r²SCAN+SOC predicts that the (100) face of orthorhombic WP2 (film thickness 4.7 Å) has a theoretical Eg of 0.0 eV. Experiment gives bulk WP2 (Cmc21) a band gap of 0 eV (a metal, no gap).

HSE06 gives wurtzite InSb a theoretical Eg of 0.3 eV. Experimentally, InSb (zincblende, F-43m) has a band gap of 0.18 eV (298 K).